| Crystal | Symmetry | Functional | Result | measured |
|---|---|---|---|---|
| Ga2Fe2GeN5 | C2 | r²SCAN | net magnetic moment 0.00 μB/atom | - |
| NiCs3SiO5 | P2_1/m | r²SCAN+U | density 4.25 g/cm³; energy above competing phases 58 meV/atom | - |
| Cd2B2O5 | P-1 | r²SCAN | shear modulus 33 GPa; Young's modulus 90 GPa | - |
| AgPS3 | C2/m | r²SCAN+rVV10 | volume 21.0 Å³/atom | volume 21.13 Å³/atom (diffraction) |